Crystal; Space group; System; Functional; Remark; Result; expt.
LaTiO₂Se; P4/mmm, tetragonal; -; r2SCAN+rVV10; -; density of states N(E) averaged over approximately EF ± 0.2 eV 0.372 states/eV per atom; -
GaAsP₂Te₆; R3, rhombohedral; -; rVV10; -; incompressibility 24 GPa; -
SnHfSe₄; Cmmm, orthorhombic; -; revTPSS; -; density of states N(E) averaged over approximately EF ± 0.2 eV 0.174 states/eV per atom; -
CrWN₂; P6̄m2, hexagonal; (0001) biaxial strain, ε = -1%; LDA; -; total magnetic moment per atom 0.00 μ_B/atom; -
Hf₂VC₃; P2₁/m, monoclinic; -; PBEsol; -; "density of states N(E) averaged over approximately EF ± 0.4 eV 0.329 states/eV per atom; relative energy vs. P2/m ordering -33.22 meV atom⁻¹"; -
GdNiP; P63/mmc; -; PBE+U; -; calculated Eg sampled on the k-grid (possibly larger than the full-zone gap, set to 0 when less than 0.1 eV) 0.00 eV; -
SiSSe; P3m1, trigonal; fixed GeSSe cell; r2SCAN+rVV10; -; hole conductivity effective mass (directional harmonic mean) 0.583 m_0; -
SnZn2O3; Imm2; -; PBE; -; "theoretical density 5.681 g/cm³; average nearest-neighbor distance 2.059 Å; unit-cell edge length a 3.358 Å; b 10.62 Å; c 4.875 Å; average distance from the Sn site to its 4 nearest neighbors 2.343 Å"; -
L10 PdHg; -; (001) biaxial strain, ε = +3%; PBE; -; "unit-cell edge length a 3.176 Å; c 3.624 Å; theoretical density 13.94 g/cm³; average nearest-neighbor distance 2.886 Å; minimum first-shell distance around Pd 2.886 Å; longest Pd–X distance (X = first-shell neighbor) 3.176 Å"; "PdHg (potarite, P4/mmm): density 14.88 g/cm³ (measured on natural mineral); unstrained PdHg (P4/mmm): a = 3.021, c = 3.707 Å (diffraction)"
211 MAX phase Nb₂AlC; -; -; LDA; doubtful: it includes the strain energy of another functional's geometry; ΔEf -0.58 eV atom⁻¹; -
LaBiAl₂O₆; P4₂/mcm, tetragonal; -; r2SCAN; -; hole conductivity effective mass (directional harmonic mean) 1.061 m_0; -
Li₂TaNbO₆; C2, monoclinic; -; PBE; -; hole conductivity effective mass (directional harmonic mean) 1.596 m_0; -
T1-phase NaNbO3; Cmcm; -; SevenNet-0 (machine-learned potential); -; mean atomic volume 12.4 Å3/atom; NaNbO3 (Pbcm): volume 11.89 Å³/atom (diffraction)
AlB₇N₈; Fmm2, orthorhombic; -; PBE+D3(BJ); doubtful; hole conductivity effective mass (directional harmonic mean) 1.298 m_0; -
Pd₄Pt₂Si₃; Amm2, orthorhombic; -; r2SCAN; -; mean atomic volume 14.4 Å3/atom; -
Sn₂ZnO₃; -; two-dimensional crystal, biaxial in-plane strain ε = +4%; HSE03; -; calculated Eg^dir 2.856 eV; -
CeTe3; -; sheet, -1% biaxial strain in its plane; r2SCAN+rVV10; -; WF 4.82 eV; -
LuRh₂InBi; I4mm, tetragonal; -; PBEsol; -; density of states N(E) averaged over approximately EF ± 0.2 eV 0.439 states/eV per atom; -
Si₂N₂O; Cmc2₁, orthorhombic; -; GLLB-SC; -; hole conductivity effective mass (directional harmonic mean) 2.672 m_0; -
hawleyite (CdS); -; (110) biaxial strain, ε = -1%; PBEsol; -; "theoretical density 4.883 g/cm³; average nearest-neighbor distance 2.516 Å; minimum first-shell distance around Cd 2.516 Å; longest Cd–X distance (X = first-shell neighbor) 2.520 Å; lattice strain Δd/d0 of the (110) planes 1.048 %"; unstrained CdS (cubic, F-43m): density 4.82 g/cm³
HfNb₃N₄; P6̄m2, hexagonal; -; PBE; -; density of states N(E) averaged over approximately EF ± 0.2 eV 0.184 states/eV per atom; -
Co₆RuPtC₂; P4/mmm, tetragonal; -; MACE-MPA-0 (machine-learned potential); -; ΔEf 0.16 eV atom⁻¹; -
face-centered cubic Co; -; AFM stacking of FM (111) layers; PBE; -; "density of states N(E) averaged over approximately EF ± 0.4 eV 2.296 states/eV per atom; largest local spin magnetic moment μ_spin 0.000 Bohr magnetons; Drude plasma energy ħω_p averaged over directions 7.862 eV; orientation-averaged ρλ product 2.811 10⁻¹⁶ Ω m²; energy difference ΔE relative to the calculation started from ferromagnetic (FM) order 176.9 meV per Co atom"; "Co (P63/mmc): plasma energy 3.97 eV (Drude fit by eye to infrared optical constants), product of resistivity and mean free path 12.2 10⁻¹⁶ Ω m² (film, by Fuchs' model, Fuchs-Sondheimer fit of resistivity against thickness); Co (cubic close-packed (fcc), nanocrystalline, Fm-3m): ordered moment 1.8 μB (film, 21.6 nm, for Co, 300 K, SQUID magnetometry)"
VMoGe₂Si₂; F222, orthorhombic; -; PET-OMat-S (machine-learned potential); without LO-TO splitting; maximum zone-center phonon frequency (no LO-TO splitting) 393 cm⁻¹; -
CdCrSe₂; R3m, rhombohedral; under uniaxial strain of -2% in the [112̄0] direction; SevenNet-0 (machine-learned potential); -; mean atomic volume 27.0 Å3/atom; -
ZrSSe; -; two-dimensional crystal; HSE06; doubtful; ionization energy 6.33 eV; -
AlBNP; P3m1, trigonal; (0001) biaxial strain, ε = -1%; HSE06@PBE; -; calculated Eg^dir 2.154 eV; -
ordered CdS₀.₅Se₀.₅; -; two-dimensional crystal; PBEsol; -; ΔEf -0.38 eV atom⁻¹; -
ZnFeO₂; P4/mmm, tetragonal; -; LDA; -; total magnetic moment per atom 0.68 μ_B/atom; -
TiS; F4̄3m, cubic; -; PBE; -; mean atomic volume 20.4 Å3/atom; TiS (R-3m): volume 14.86 Å³/atom (diffraction)
PbSiS₃; R3c, rhombohedral; under uniaxial strain of -1% in the [0001] direction; HSE06; -; calculated band-gap energy 2.07 eV; -
ReNiAs; F4̄3m, cubic; -; PBEsol; -; mean atomic volume 14.7 Å3/atom; -